Computed values

r2SCAN gives tetragonal SrCuF₄ in No. 140 a formation enthalpy of -3.06 eV per atom.
r²SCAN+rVV10 predicts that Sr2Mg3Al in P63/mmc has a mass per unit volume of 2.65 g/cc, a signed distance to the hull of all other phases (positive above) of 19 meV per atom, a cohesive energy of the solid of 2.32 eV per atom and a Fermi-level density of states of 0.59 per eV per atom.
HSE06 gives Ruddlesden-Popper Sr₃Cr₂O₇ a calculated minimum vertical gap between the valence and conduction bands of 2.39 eV, a mass per unit volume of 5.46 g/cc and a signed distance to the hull of all other phases (positive above) of 37 meV per atom.
r²SCAN+rVV10 predicts that YbAgSn in P-6m2 has a formation enthalpy of -0.61 eV per atom.
r²SCAN+U gives triclinic NiTa₂O₆ in No. 2 a mass per unit volume of 7.67 g/cc and a signed distance to the hull of all other phases (positive above) of 120 meV per atom.
r2SCAN gives the (110) surface of orthorhombic CaIrSi₂ in No. 63 a work function φ of 3.02 eV.
HSE06 gives monoclinic Hf₂ZrN₄ in No. 12 a calculated minimum vertical gap between the valence and conduction bands of 1.86 eV.
PBEsol predicts that orthorhombic MgCuAs in No. 62 has a modulus of rigidity (G) of 39 GPa and a Young's modulus E of 101 GPa.
r²SCAN+D4 predicts that 4H(a)-TaSe₂ has a V/N of 22.6 Å^3/atom. Measurements on TaSe2 (P63/mmc) find a volume of 21.67 Å³/atom (diffraction).
r2SCAN predicts that the (110) surface of cubic Hf₆Rh₇Ga₁₆ in No. 225 has a surface energy σ of 1.48 J/m^2.
optB86b-vdW gives AsS2 in C2 a mass per unit volume of 3.42 g/cc and a signed distance to the hull of all other phases (positive above) of 3 meV per atom.
r²SCAN+rVV10 gives orthorhombic K₂SnP₂ in No. 72 (gap: HSE06, wavelength: 589, thickness: 500) a calculated Kane energy at the minimum direct band gap of 0.05 eV.
r2SCAN gives the (100) surface of monoclinic Zr₃TiMo₈O₃₂ in No. 5 a surface energy σ of 0.52 J/m^2.
HSEsol predicts that monoclinic Hg₈Cd₃OsTe₈S₄ in No. 8 has a calculated bandgap of 0.05 eV.
r²SCAN+U gives the (001) surface of Li4Ti2V3O10 in P-1 (on: anion) a H adsorption energy at an anion site of 0.82 eV.
r2SCAN gives orthorhombic Al₇HfTa₁₆O₄₈ in No. 69 a modulus of rigidity (G) of 124 GPa and a Young's modulus E of 320 GPa.